First-principles data

crystal; space group; system; functional; remark; result; experiment
TbSBr; Pmmn; -; rVV10; not the ground state; formation energy -2.17 eV/atom; -
LaFClI; R3m; -; PBEsol+D3(BJ); -; formation energy -2.99 eV/atom; -
La₂Au₃Ag; Pmm2; keeping the La₂Au₃Cu lattice; DFT (r2SCAN); -; "mean distance to the nearest neighbour 2.849 Å; mean distance from the Ag site to its 3 nearest neighbours 2.645 Å"; -
CuPb₂As₃; Cc; -; DFT (PBEsol); -; lowest optical phonon at the zone centre (negative if imaginary) 32.02 cm⁻¹; -
Fe₆ZnSi; P4/mmm; -; hybrid DFT (HSE06); -; net magnetic moment 2.09 μB/atom; -
chalcopyrite BeCN₂; I-42d; -; MACE-MPA-0 (machine-learned potential); -; volume 6.1 Å³/atom; -
TiCoCu; Cmcm; -; DFT (PBEsol); -; formation energy -0.29 eV/atom; -
Sc₂HfO₅; C2/c; -; HLE16; doubtful; mean electron effective mass 2.27 m_e; -
PtPdS₄; P2₁/c; -; rVV10; without LO-TO splitting; highest zone-center phonon frequency 424 cm-1; -
ZnV₂O₆; C2; ε_biax = +1.5% in the (100) plane; hybrid DFT (HSE06); -; theoretical smallest direct gap 4.172 eV; unstrained ZnV2O6 (C2/m): smallest direct gap 2.6 eV (powder, diffuse reflectance)
rock-salt VC; Fm-3m; +1.12% shear strain between [110] and [001]; GFN1-xTB (tight binding); -; lowest optical phonon at the zone centre (negative if imaginary) 426.6 cm⁻¹; -
half-Heusler TiPdGe; -; ε_biax = +0.75% in the (110) plane; DFT (PBEsol); -; volume 17.1 Å³/atom; unstrained TiPdGe (P-62m): volume 15.52 Å³/atom (293 K, diffraction)
wurtzite CdS; P6₃mc; ε_biax = +1.5% in the (11-20) plane; DFT (PBEsol); -; theoretical smallest direct gap 0.932 eV; unstrained CdS (P63mc): band gap 2.42 eV
Y₂SiAlC; P4/mmm; -; DFT (r2SCAN); -; "density 4.294 g/cm³; mean distance to the nearest neighbour 2.396 Å; lattice constant a 4.911 Å; lattice constant c 3.927 Å; mean distance from the Si site to its 22 nearest neighbours 3.582 Å"; -
ScGaAlN₃; I4mm; -0.8% [001] uniaxial strain; DFT (r2SCAN); -; volume 9.8 Å³/atom; -
Ag₄TiS₄; I-42m; -; DFT (PBEsol); -; theoretical smallest direct gap 1.661 eV; -
KLaGe₂O₆; Imm2; -; r2SCAN+D3(BJ); without LO-TO splitting; highest zone-center phonon frequency 821 cm-1; -
Ti₂Sn; I4/mmm; -; N12; without LO-TO splitting; highest zone-center phonon frequency 286 cm-1; -
Mo₆IrPt; P4/mmm; -; DFT (PBEsol); -; bulk modulus 294 GPa; -
HfZr2TiO8; Cmm2; -; WC; doubtful: it includes the strain energy of another functional's geometry; formation energy -3.37 eV/atom; -
VNb₂CN₂; I4/mmm; -; DFT (r2SCAN); -; formation energy -1.00 eV/atom; -
PbGeSn₂S₃Se; Pm; -; DFT (PBEsol); -; "lattice constant a 7.090 Å; lattice constant b 4.030 Å; lattice constant c 7.159 Å; density 5.921 g/cm³; mean distance to the nearest neighbour 2.705 Å; β of the conventional cell 108.3 °"; -
Cs3RbCu2P2; Pm; -3.6% biaxial strain in the (100) plane, other dimensions held; SevenNet-l3i5 (machine-learned potential); doubtful: it relaxed to a cell whose proportions differ from the given one's by over 8%; "energy relative to the unstrained cell 11.21 meV/atom; mean in-plane stress, positive in tension -1.712 GPa"; -
SiGe₃; R3m; (0001)-plane biaxial strain: +3%, cell clamped out of plane; DFT (r2SCAN); -; lowest optical phonon at the zone centre (negative if imaginary) 59.02 cm⁻¹; -